DFT results

Si5B2O13 (space group P1, #1)
functional: r2SCAN+rVV10
calculated band gap: 6.54 eV

Ga2S3 (space group Pmmn, #59)
functional: DFT-HSE06
calculated band gap: 2.75 eV
expt.: Ga2S3 (monoclinic, Cc): band gap = 3.05 eV (single crystal, 300 K, thermoreflectance)

AlCd2Cl5 (space group I222, #23)
functional: DFT-HSE06
calculated band gap: 3.14 eV

MoPtS (space group P4/nmm, #129)
functional: r2SCAN+rVV10
calculated band gap: 0.00 eV